Q: What does GFN1-xTB (tight binding) give for Ga5InP5Sb (space group P3m1) (at the lattice parameters of InGa5As5Sb) (remark: without LO-TO splitting)?
A: The highest phonon wavenumber at q = 0 (without LO–TO splitting) is 337 1/cm.

Q: What does HSE06 give for Ti2LiAs3 (space group P-4m2) (remark: without LO-TO splitting)?
A: The highest phonon wavenumber at q = 0 (without LO–TO splitting) is 433 1/cm.

Q: What does HSE06+D3(BJ) give for MgVI4 (space group R-3m) (+3.6% uniaxial strain along [11-20], other dimensions held) (remark: without LO-TO splitting)?
A: The highest phonon wavenumber at q = 0 (without LO–TO splitting) is 284 1/cm.

Task: estimate the r2SCAN result for AgKCsSb (space group P2_1/m) (remark: without LO-TO splitting).
Answer: highest phonon wavenumber at q = 0 (without LO–TO splitting) 190 1/cm

Task: estimate the r2SCAN+D3(BJ) result for VSCl (space group C2/m) (remark: doubtful; without LO-TO splitting).
Answer: highest phonon wavenumber at q = 0 (without LO–TO splitting) 434 1/cm

Q: What does PBEsol give for ZnCuAgSiTe4 (space group I-4) (remark: without LO-TO splitting)?
A: The highest phonon wavenumber at q = 0 (without LO–TO splitting) is 337 1/cm.

Q: What does PBEsol give for In6Zn3Hf2La (space group C2/m) (remark: without LO-TO splitting)?
A: The highest phonon wavenumber at q = 0 (without LO–TO splitting) is 208 1/cm.

Task: estimate the r2SCAN result for GaN ((10-10) biaxial strain, ε = +3%) (remark: without LO-TO splitting).
Answer: highest phonon wavenumber at q = 0 (without LO–TO splitting) 650 1/cm
Measurements on unstrained GaN (P63mc) find a highest zone-centre phonon of 692 cm⁻¹ (300 K, inelastic x-ray scattering).

Q: What does PET-MAD-S 1.6 (machine-learned potential) give for BaSnN2 (space group P4/nmm) (remark: without LO-TO splitting)?
A: The highest phonon wavenumber at q = 0 (without LO–TO splitting) is 644 1/cm.

Q: What does HISS give for ZnAgPd2 (space group Fm-3m) (at a pressure of 8 GPa) (remark: without LO-TO splitting)?
A: The highest phonon wavenumber at q = 0 (without LO–TO splitting) is 217 1/cm.

Q: What does PET-OMat-S (machine-learned potential) give for ThSi2-type YSi2 (space group I4_1/amd) (remark: without LO-TO splitting)?
A: The highest phonon wavenumber at q = 0 (without LO–TO splitting) is 392 1/cm.

Task: estimate the r2SCAN result for Au2KCs3AsP (space group Pm) ((001) biaxial strain, ε = +2%) (remark: without LO-TO splitting).
Answer: highest phonon wavenumber at q = 0 (without LO–TO splitting) 287 1/cm

Task: estimate the r2SCAN result for MgAs4O8 (space group P-1) (remark: without LO-TO splitting).
Answer: highest phonon wavenumber at q = 0 (without LO–TO splitting) 740 1/cm

Q: What does r2SCAN give for hexagonal Gd2O3 (remark: without LO-TO splitting)?
A: The highest phonon wavenumber at q = 0 (without LO–TO splitting) is 475 1/cm.
In the lab, Gd2O3 (Ia-3) shows a highest zone-centre phonon of 569 cm⁻¹ (powder, Raman).

Task: estimate the PBEsol result for NbPt2 (space group Immm) (+3% shear strain between [100] and [001]) (remark: without LO-TO splitting).
Answer: highest phonon wavenumber at q = 0 (without LO–TO splitting) 199 1/cm

Task: estimate the r2SCAN result for WNb2Ta3 (space group Cmmm) (remark: without LO-TO splitting).
Answer: highest phonon wavenumber at q = 0 (without LO–TO splitting) 208 1/cm

Q: What does PET-MAD-S 1.6 (machine-learned potential) give for AlYLaZn (space group F-43m) (remark: without LO-TO splitting)?
A: The highest phonon wavenumber at q = 0 (without LO–TO splitting) is 201 1/cm.

Task: estimate the HSE06 result for CuBC4N4 (space group P-43m) (ε_[001] = -1.5%, uniaxial) (remark: without LO-TO splitting).
Answer: highest phonon wavenumber at q = 0 (without LO–TO splitting) 2370 1/cm

Task: estimate the r2SCAN+rVV10 result for Bi2Sn2STe4 (space group R3m) (at the lattice parameters of Ge2Bi2STe4) (remark: without LO-TO splitting).
Answer: highest phonon wavenumber at q = 0 (without LO–TO splitting) 217 1/cm

Task: estimate the HSE06 result for HgBeGeS4 (space group I-4) (remark: without LO-TO splitting).
Answer: highest phonon wavenumber at q = 0 (without LO–TO splitting) 545 1/cm

Task: estimate the PET-MAD-S 1.6 (machine-learned potential) result for CuV5 (space group Cmmm) (remark: without LO-TO splitting).
Answer: highest phonon wavenumber at q = 0 (without LO–TO splitting) 277 1/cm

Q: What does PBEsol give for NbAlMg2O6 (space group Fm-3m) (remark: without LO-TO splitting)?
A: The highest phonon wavenumber at q = 0 (without LO–TO splitting) is 941 1/cm.

Task: estimate the PBEsol result for TaZn2Sb (space group I-4m2) (remark: without LO-TO splitting).
Answer: highest phonon wavenumber at q = 0 (without LO–TO splitting) 196 1/cm

Task: estimate the r2SCAN result for TiSiC2 (space group P-4m2) (at 5 GPa) (remark: without LO-TO splitting).
Answer: highest phonon wavenumber at q = 0 (without LO–TO splitting) 796 1/cm

Q: What does PET-MAD-S 1.6 (machine-learned potential) give for Cd4HgSeTe4 (space group I-4) (+2.4% uniaxial strain along [110], other dimensions held) (remark: without LO-TO splitting)?
A: The highest phonon wavenumber at q = 0 (without LO–TO splitting) is 158 1/cm.

Task: estimate the GFN1-xTB (tight binding) result for Sn2SiGe5 (space group Cm) (remark: without LO-TO splitting).
Answer: highest phonon wavenumber at q = 0 (without LO–TO splitting) 343 1/cm

Task: estimate the HSE06 result for SrBaFr2F6 (space group Fm-3m) (remark: without LO-TO splitting).
Answer: highest phonon wavenumber at q = 0 (without LO–TO splitting) 416 1/cm

Task: estimate the N12 result for La2AsTe (space group P4/mmm) (at the lattice parameters of La2AsSe) (remark: without LO-TO splitting).
Answer: highest phonon wavenumber at q = 0 (without LO–TO splitting) 199 1/cm

Task: estimate the rVV10 result for In3ScSe6 (space group R3m) (remark: without LO-TO splitting).
Answer: highest phonon wavenumber at q = 0 (without LO–TO splitting) 251 1/cm

Task: estimate the PBEsol result for ZnCdS2 (space group P-4m2) (ε_[001] = -0.8%, uniaxial) (remark: without LO-TO splitting).
Answer: highest phonon wavenumber at q = 0 (without LO–TO splitting) 306 1/cm

Task: estimate the r2SCAN result for Sr3BSbO3 (space group P6_3/mmc) (remark: without LO-TO splitting).
Answer: highest phonon wavenumber at q = 0 (without LO–TO splitting) 1230 1/cm

Task: estimate the PBEsol result for Ru2TiSb (space group P4/mmm) (remark: without LO-TO splitting).
Answer: highest phonon wavenumber at q = 0 (without LO–TO splitting) 235 1/cm